DFT results

| Compound | Space group | Case | Theory | Remark | Result | measured |
|---|---|---|---|---|---|---|
| Hg3S2Se | R3 | - | mBJ | - | theoretical lowest direct bandgap 0.444 eV | - |
| AuTlTe2 | I-4m2 | -2.25% biaxial strain in the (001) plane | MACE-MPA-0 (machine-learned potential) | - | E_strain 0.680 meV per atom; mean in-plane stress σ_∥ (positive = tensile) -0.128 GPa | - |
| MnS2 | Pa-3 | - | PBEsol | - | average DOS within approximately ±0.4 eV of the Fermi level 0.636 states/eV per atom; degree of spin polarisation around E_F -94.64 %; largest on-site spin moment 1.097 μB | MnS2 (pyrite, Pa-3): ordered moment = 5 μB (for Mn) |
| stannite Cu2HgSiTe4 | I-42m | - | r2SCAN | - | a-axis lattice constant 6.151 Å; lattice constant c 11.85 Å; density 6.419 g/cc; avg. NN distance r_NN 2.596 Å | a = 6.092, c = 11.831 Å (tetragonal), density = 6.5416 g/cm³ (tetragonal, calculated from X-ray cell) |
| Li7Mn4CoO12 | C2 | +2% biaxial strain in the (001) plane | PBEsol | not the ground state | a-axis lattice constant 5.122 Å; cell length b 8.592 Å; lattice constant c 9.480 Å; density 4.177 g/cc; avg. NN distance r_NN 1.954 Å; d_min(Li–first shell) 2.002 Å | - |
| CoCu | P63/mmc | +1.6% uniaxial strain along [1-100], other dimensions held | MEAM (force field) | - | E_strain 2.572 meV per atom; uniaxial stress (tension positive) 4.379 GPa | - |
| Zr2Ni3Ga | P63/mmc | - | PBE | - | average volume per atom 14.7 Å^3/atom | - |
| Sr4RuMnO8 | Cmmm | - | r2SCAN | - | largest on-site spin moment 3.640 μB | - |
| TlSbO2 | P4mm | - | PBE+D3(BJ) | - | elastic stiffness constant C13 17.78 GPa; elastic stiffness constant C33 31.31 GPa; elastic stiffness constant C44 22.83 GPa; Poisson's ratio from the Hill-averaged bulk and shear moduli 0.238 | - |
| IrSnO4 | Cmmm | +3% biaxial strain in the (100) plane, other dimensions held | PBE | - | avg. NN distance r_NN 2.050 Å; d_min(Ir–first shell) 2.019 Å; largest Ir–ligand distance in the first coordination shell 2.067 Å | - |
| Mo2S3Te | Imm2 | +2.25% biaxial strain in the (010) plane, other dimensions held | PBE+D3(BJ) | doubtful: the gap is so narrow that the bands may be inverted | harmonic mean of the directional hole effective masses 0.998 m₀ | - |
| PbSnI4 | R-3m | - | LDA | - | min. optical phonon freq. at Γ (imag. as negative) 20.02 cm^-1 | - |
| Si4SSe7 | C2 | - | PBE | - | electron effective mass m* 0.55 m₀ | - |
| B2 TiCo | Pm-3m | - | r2SCAN | - | average DOS within approximately ±0.2 eV of the Fermi level 0.547 states/eV per atom; mean Fermi velocity ⟨v_F⟩ 4.340 10⁵ m/s; degree of spin polarisation around E_F 65.93 %; largest on-site spin moment 1.489 μB | - |
| ZrGeTe | P4/nmm | -2.4% uniaxial strain along [001] | PBE+D3(BJ) | - | average volume per atom 20.7 Å^3/atom | unstrained ZrGeTe (P4/nmm): volume = 21.42 Å³/atom (diffraction) |
| GeSiO4 | Cmmm | +1% uniaxial strain along [001] | HSE06@PBE | - | theoretical lowest direct bandgap 4.790 eV | - |
| HfTiGe2O8 | Immm | - | B3LYP | - | theoretical VBM–CBM gap 3.34 eV | - |
| ZnTlGaO4 | R3m | - | WC | doubtful | harmonic mean of the directional hole effective masses 1.911 m₀ | - |
| PbSi7C8 | P3m1 | - | GFN1-xTB (tight binding) | - | elastic stiffness constant C13 79.75 GPa; elastic stiffness constant C33 413.4 GPa; elastic stiffness constant C44 100.5 GPa; Poisson's ratio from the Hill-averaged bulk and shear moduli 0.235; polycrystalline P-wave velocity 8.985 km s⁻¹; speed of sound (shear waves, polycrystal) 5.285 km s⁻¹ | - |
| Co4Hf4Ge7 | I4/mmm | -1% biaxial strain in the (001) plane | PBE | - | average volume per atom 14.9 Å^3/atom | - |
| KRbAu2 | Fm-3m | -0.8% biaxial strain in the (001) plane | PBE | - | average volume per atom 34.4 Å^3/atom | - |
| Mg4SSeTe2 | Pm | - | PET-OMAD-S (machine-learned potential) | - | average volume per atom 28.4 Å^3/atom | - |
| zircon-type ZrSiO4 | - | +1.5% biaxial strain in the (100) plane, other dimensions held | PBE | - | harmonic mean of the directional hole effective masses 2.328 m₀ | - |
| Pd2Fe3 | R-3m | - | EAM (force field) | - | elastic stiffness constant C44 43.59 GPa | - |
| aluminum antimonide (AlSb) | - | +1% uniaxial strain along [111] | GW (G₀W₀@PBE) | - | theoretical lowest direct bandgap 2.191 eV | unstrained AlSb (F-43m): smallest direct gap = 2.22 eV (300 K) |
| 2H-MoTe2 | P63/mmc | - | r²SCAN+rVV10 | - | a-axis lattice constant 3.546 Å; lattice constant c 14.21 Å; density 7.539 g/cc; avg. NN distance r_NN 2.724 Å; d_min(Te–first shell) 2.724 Å; largest Te–ligand distance in the first coordination shell 2.724 Å | a = 3.519, c = 13.963 Å (2H hexagonal, powder, 300 K, X-ray pair distribution function refinement), density = 7.7 g/cm³ (hexagonal, 298 K) |
| CsH2SbO4 | P21 | - | PBE+D3 | - | theoretical VBM–CBM gap 2.77 eV | - |
| antiperovskite Mn3GaC | - | spins ferromagnetic | PBEsol | - | average volume per atom 10.7 Å^3/atom | Mn3GaC (Pm-3m): volume = 11.83 Å³/atom (diffraction) |
| TiO2(B) | C2/m | -1% uniaxial strain along [010] | GFN1-xTB (tight binding) | - | average volume per atom 10.5 Å^3/atom | unstrained TiO2 (P42/mnm): volume = 10.41 Å³/atom (diffraction) |
| Y4Bi2NbSbSe14 | C2/m | - | LDA | doubtful: it includes the strain energy of another functional's geometry | ΔE_f -0.85 eV/atom | - |
| AuInSn | Cm | - | LDA | - | d_min(Au–first shell) 2.800 Å; largest Au–ligand distance in the first coordination shell 2.868 Å | - |
| copper gallium sulfide (CuGaS2) | P4/mmm | -2.4% uniaxial strain along [001], other dimensions held | PBEsol+D3 | - | average DOS within approximately ±0.2 eV of the Fermi level 0.360 states/eV per atom; mean Fermi velocity ⟨v_F⟩ 7.128 10⁵ m/s | - |